DFT results

With DFT (PBEsol), we obtain for BaPbZr2O6 in Pmm2 (-1.5% biaxial strain in the (100) plane) a lattice parameter a of 4.199 Å, a length of lattice vector b of 8.186 Å, a lattice parameter c of 4.133 Å, a D_calc of 7.282 g/cm^3, a mean NN distance of 2.168 Å and a minimum first-shell distance around O of 1.996 Å.
Calculations on monoclinic ordered Ga0.5Al0.5Sb in Cm (+2.4% biaxial strain in the (001) plane) with DFT-LDA yield a lattice parameter a of 16.38 Å, a length of lattice vector b of 4.404 Å, a lattice parameter c of 10.08 Å, a D_calc of 4.856 g/cm^3, a mean NN distance of 2.646 Å and a minimum first-shell distance around Sb of 2.626 Å.
Calculations on cubic RbSrLaTeO6 in F-43m (-0.8% biaxial strain in the (111) plane) with DFT (PBE) (remark: doubtful: the cells may differ in a second way, such as a distortion that only some of them made, so their differences needn't come from the stated change) yield a lattice parameter a of 8.674 Å, a D_calc of 5.456 g/cm^3, a mean NN distance of 2.180 Å, a minimum first-shell distance around O of 1.963 Å, a distance from oxygen to the furthest atom in its first coordination sphere of 1.968 Å and a lattice strain Δd/d_0 of the (111) planes of 3.341 %.
With DFT (PBEsol), we obtain for HfTaNbN3 in Imm2 a lattice parameter a of 3.108 Å, a length of lattice vector b of 4.394 Å, a lattice parameter c of 9.496 Å, a D_calc of 12.66 g/cm^3 and a mean NN distance of 2.182 Å.
Calculations on monoclinic Ti3VO8 in Cm (-3% biaxial strain in the (001) plane) with r2SCAN meta-GGA yield a lattice parameter a of 11.84 Å, a length of lattice vector b of 3.629 Å, a lattice parameter c of 6.690 Å, a D_calc of 3.884 g/cm^3, a mean NN distance of 1.818 Å and a minimum first-shell distance around V of 1.666 Å.
With r2SCAN meta-GGA, we obtain for orthorhombic TiMoSi2 in Pmm2 a lattice parameter a of 3.119 Å, a length of lattice vector b of 4.002 Å, a lattice parameter c of 4.650 Å, a D_calc of 5.721 g/cm^3 and a mean NN distance of 2.611 Å.
Calculations on orthorhombic MgW in Cmmm (+1.5% biaxial strain in the (001) plane) with DFT (PBEsol) yield a lattice parameter a of 3.394 Å, a length of lattice vector b of 4.296 Å, a lattice parameter c of 4.668 Å, a D_calc of 10.16 g/cm^3, a mean NN distance of 2.738 Å and a minimum first-shell distance around Mg of 2.738 Å.
With DFT (PBE), we obtain for tetragonal Mg2FeIr5C2 in P4/mbm a lattice parameter a of 9.507 Å and a lattice parameter c of 2.866 Å.
With DFT (PBEsol), we obtain for FeB-type TiSi (+2% biaxial strain in the (100) plane) a lattice parameter a of 6.348 Å, a length of lattice vector b of 3.694 Å, a lattice parameter c of 5.064 Å, a D_calc of 4.249 g/cm^3, a mean NN distance of 2.498 Å and a minimum first-shell distance around Si of 2.423 Å. Measurements on TiSi (Pnma) find a = 6.55, b = 3.64, c = 4.99 Å (published cell of synthetic TiSi, on the paper's own axes). Measurements on unstrained TiSi (orthorhombic, Pnma) find a density of 4.24 g/cm³.
With PBE+U, we obtain for cubic Cu4MnF7 in F-43m a lattice parameter a of 9.117 Å.
Calculations on monoclinic BaAl2ZrO6 in P21/m with DFT (PBEsol) yield a lattice parameter a of 5.309 Å, a length of lattice vector b of 9.687 Å, a lattice parameter c of 5.391 Å, a D_calc of 4.534 g/cm^3, a mean NN distance of 1.871 Å and a β angle of the conventional unit cell of 90.40 deg.
With DFT (PBE), we obtain for a 2D slab of GeBi2Te4 a lattice parameter a of 4.346 Å, a mean NN distance of 3.040 Å and a thickness between the outermost atoms of 11.33 Å.